First-principles data

With LDA, we obtain for greenockite (cadmium sulfide) (-1% uniaxial strain along [0001]) an energy relative to the unstrained structure of 0.532 meV/atom and a uniaxial stress (+ tensile, − compressive) of -0.687 GPa.
With r2SCAN, we obtain for ordered AlP0.75As0.25 (space group P3m1) a formation enthalpy of -0.71 eV/atom.
Calculations on AsCuGa2Se2 (space group I-4m2) with r2SCAN yield a volume of 22.2 Å3/atom.
With rVV10, we obtain for Te4AsP3Se2 (space group Cm) a volume of 26.9 Å3/atom.
With SevenNet-l3i5 (machine-learned potential), we obtain for Mg4CdZnO6 (space group Pm) a B0 of 87 GPa.
Calculations on Be2Mg2OTe3 (space group P-4m2) with HSE06 yield a volume of 22.0 Å3/atom.
Calculations on ordered Zn0.5Cd0.5S0.5Se0.5 (space group Cm) with r2SCAN yield a min. Se–1NN distance of 2.460 Å and a distance from selenium to the furthest atom in its first coordination sphere of 2.659 Å.
Calculations on C3Sn2 (space group I-4m2) with r2SCAN yield a volume of 13.9 Å3/atom.
With PBEsol, we obtain for N3V4 (space group I4/mmm) a volume of 9.2 Å3/atom.
Calculations on ordered Sr1.5Ca0.5SO (space group Cmmm) with r²SCAN+D3(BJ)-ATM yield an average high-frequency dielectric constant of 4.116 and a mean long-wavelength refractive index of 2.029.
With PBEsol, we obtain for ordered CaTe0.2Se0.8 (space group Immm) a speed of sound (shear waves, polycrystal) of 2.828 km/s and a θD from the mean sound velocity of 313.0 K.
Calculations on BaSrScNbO6 (space group Cm) (+1% biaxial strain in the (001) plane) with evGW@r²SCAN yield a computed band-gap energy of 5.22 eV.
With r2SCAN, we obtain for HfCuSn (space group P4/nmm) a computed band-gap energy of 0.00 eV.
Calculations on CuAu-ordered Ga0.5Al0.5N (space group P-4m2) (at 12 GPa) with r2SCAN yield a hole effective mass (harmonic mean over directions) of 0.574 mₑ.
With r2SCAN, we obtain for Ge2Ru3Zn (space group P4/mmm) a volume of 13.5 Å3/atom.
Calculations on In5Zn (space group C2/m) with HSE12s (remark: doubtful: it relaxed to a cell whose proportions differ from the given one's by over 8%) yield a volume of 25.1 Å3/atom.
Calculations on Cl2GaO2Tl (space group C2/c) with HSE06+D3(BJ) yield a formation enthalpy of -1.20 eV/atom.
Calculations on Cl5Cs4Tl (space group I4) (-2.4% uniaxial strain along [100]) with r²SCAN+SOC yield a computed band-gap energy of 4.26 eV.
Calculations on ordered Ta0.5Nb1.5Sn (space group Amm2) with r2SCAN yield a volume of 19.1 Å3/atom.
Calculations on SeTe5Zn6 (space group P-4m2) with r2SCAN yield a computed smallest direct gap of 1.656 eV.
Calculations on CoCN2 (cobalt carbodiimide) (space group P6_3/mmc) with WC yield a formation enthalpy of 0.08 eV/atom.
Calculations on Sc2O3 (scandium oxide) (space group R-3) with PBEsol (remark: without LO-TO splitting) yield a highest Γ-point phonon frequency of 647 cm^-1. Measurements on Sc2O3 (Ia-3) find a highest zone-centre phonon of 669 cm⁻¹ (powder, Raman).
Calculations on NbPtS8Ta2 (space group Pmm2) with rVV10 yield a density of states within about 0.4 eV of the Fermi energy of 0.567 states/eV per atom.
With SevenNet-0+D3(BJ) (machine-learned potential), we obtain for cubic perovskite cesium cadmium chloride (+3% biaxial strain in the (001) plane) a volume of 30.6 Å3/atom. As measured, unstrained CsCdCl3 (Pm-3m) has a volume of 28.12 Å³/atom (diffraction).
Calculations on P2ReV (space group P-3m1) with r²SCAN+SOC yield a density of states within about 0.2 eV of the Fermi energy of 0.513 states/eV per atom and an average electron speed at the Fermi level of 4.182 10⁵ m/s.
With r2SCAN, we obtain for Al4As4Ga2NP (space group Cm) (+4.5% shear strain between [001] and [010]) (remark: without LO-TO splitting) a highest Γ-point phonon frequency of 618 cm^-1.
Calculations on ordered Hg0.25Zn0.75S (space group Cm) (at 1 GPa) with HSE06 yield a distance from mercury to the furthest atom in its first coordination sphere of 2.515 Å and a volumetric strain of -1.384 %.
Calculations on CrMgTi2 (space group P4/mmm) (on the lattice of MgTi2Mo) with LDA (VWN)+SOC yield a density of states within about 0.2 eV of the Fermi energy of 1.175 states/eV per atom and an average electron speed at the Fermi level of 2.029 10⁵ m/s.
Calculations on AsGa6N2P3 (space group P3m1) with PBEsol yield a lowest optical-branch frequency at the BZ center (negative for an imaginary mode) of 42.73 cm^-1.
Calculations on Ba2CrO5STa (space group I4mm) with SevenNet-0 (machine-learned potential) (remark: not the ground state) yield an elastic constant C44 of 56.35 GPa, a ν_VRH of 0.257, a longitudinal wave speed cL in a polycrystal of 5.032 km/s, a speed of sound (shear waves, polycrystal) of 2.878 km/s and a θD from the mean sound velocity of 384.6 K.
Calculations on CoNiPt4 (space group P4/mmm) with MACE-MPA-0 (machine-learned potential) yield an elastic constant C44 of 104.1 GPa, a ν_VRH of 0.341, a longitudinal wave speed cL in a polycrystal of 4.544 km/s, a speed of sound (shear waves, polycrystal) of 2.230 km/s and a θD from the mean sound velocity of 307.4 K.
Calculations on ordered Cs0.5Rb0.5LiTe (space group P4mm) with HSE06 yield a formation enthalpy of -1.19 eV/atom.